At the MACE-MPA-0 (machine-learned potential) level, Au2CuInSn4 in P2/m (+1.5% uniaxial strain along [100]) shows a volume of 24.5 Å³ per atom.

According to PET-OMat-S (machine-learned potential), VRh2Sn intermetallic in #139 ((001)-plane biaxial strain: +1%) has a volume of 15.6 Å³ per atom. In the lab, unstrained VRh2Sn (I4/mmm) shows a volume of 15.04 Å³/atom (diffraction).

According to PET-OMat-S (machine-learned potential), Fe in #225 has a volume of 10.3 Å³ per atom. Experiment gives Fe (Fm-3m) a volume of 11.58 Å³/atom (diffraction).

According to DFT (PBEsol), Cu2Al3 intermetallic in #164 has a volume of 14.5 Å³ per atom.

At the DFT (r2SCAN) level, PtAg3 intermetallic in #221 shows a volume of 16.7 Å³ per atom.

At the DFT-LDA level, Pt in Fm-3m (-1.2% biaxial strain in the (111) plane) shows a volume of 14.7 Å³ per atom. In the lab, unstrained Pt (Fm-3m) shows a volume of 15.09 Å³/atom (diffraction).

At the DFT (PBE) level, ordered Cd0.5Zn0.5O in #156 shows a volume of 14.5 Å³ per atom.

At the SevenNet-l3i5 (machine-learned potential) level, MoIr intermetallic in #187 shows a volume of 15.1 Å³ per atom. When MoIr (Pmma) is measured, the volume is 14.64 Å³/atom (diffraction).